First-principles data

Q: What does DFT-PBEsol give for Fe3Co2Ni2 (space group Cm) (+1.5% biaxial strain in the (010) plane)?
A: The density of states at the Fermi level is 1.100 states/eV per atom, the spin polarization around the Fermi energy is -68.60 %, the largest on-site spin moment is 2.618 Bohr magnetons, the energy difference ΔE with respect to the unstrained lattice is 5.927 meV/atom and the mean in-plane stress σ_∥ (positive = tensile) is 5.477 GPa.

Task: estimate the WC result for NiFe (space group P-6m2).
Answer: density of states within about 0.2 eV of the Fermi energy 0.821 states/eV per atom, mean Fermi speed 3.430 10⁵ m/s, spin polarization around the Fermi energy -53.10 % and largest on-site spin moment 2.508 Bohr magnetons
As measured, Fe0.5Ni0.5 (alloy, Fm-3m) has an ordered moment of 2.54 μB (single crystal, for Fe, 300 K, disordered, neutron scattering).

Task: estimate the DFT-PBEsol result for rhombohedral cobalt iridium silicide (Co3Ir2Si10) (space group R-3m, no. 166) ((010) in-plane biaxial strain of -2.4%, no out-of-plane cell relaxation).
Answer: density of states within about 0.4 eV of the Fermi energy 0.308 states/eV per atom, energy difference ΔE with respect to the unstrained lattice 22.12 meV/atom and mean in-plane stress σ_∥ (positive = tensile) -11.66 GPa

Q: What does WC give for Zr2GeO6 (space group P-3m1)?
A: The calculated VBM–CBM gap is 1.97 eV.

Q: What does DFT (LDA) give for orthorhombic manganese titanium oxide (MnTiO4) (space group Cmmm, no. 65) (biaxial ε_∥ = +2.4%, (100) plane)?
A: The d_max from O to its first coordination shell is 2.029 angstrom and the relative change in the (100) interplanar spacing is -0.937 %.

Q: What does r2SCAN+rVV10 give for tetragonal lead tin sulfide (PbSn4S5) (space group I4/mmm, no. 139) (remark: doubtful: it includes the strain energy of another functional's geometry)?
A: The ΔH_f is -0.52 eV atom⁻¹.

Q: What does PW91 give for rhombohedral Ni2BaSb2O8 (space group R3, no. 146)?
A: The effective mass of electrons is 0.37 m0.

Task: estimate the DFT-PBE result for In2S3 (space group R-3c).
Answer: calculated VBM–CBM gap 0.26 eV
Experimentally, In2S3 (I41/amd) has a band gap of 2.12 eV (powder, optical characterisation).

Task: estimate the DFT (r2SCAN) result for a 2D slab of phosphorus (uniaxial strain ε_xx = +0.8%, x ∥ shortest lattice vector).
Answer: calculated direct band gap 0.886 eV

Task: estimate the DFT (r2SCAN) result for tetragonal hafnium titanium nitride (HfTiN2) (space group P4/mmm, no. 123) (in the unit cell of HfZrN2).
Answer: density of states within about 0.2 eV of the Fermi energy 0.478 states/eV per atom and mean Fermi speed 6.495 10⁵ m/s

Q: What does DFT-PBEsol give for Zn4S2SeTe (space group P3m1) (P3m1 order with 10% unlike pairs)?
A: The ΔH_f is -0.62 eV atom⁻¹.

Task: estimate the revPBE result for RbOH (space group Cmcm) (-2% biaxial strain in the (001) plane) (remark: doubtful: it relaxed to a cell whose proportions differ from the given one's by over 8%; without LO-TO splitting).
Answer: top zone-centre optical mode 3607 cm^-1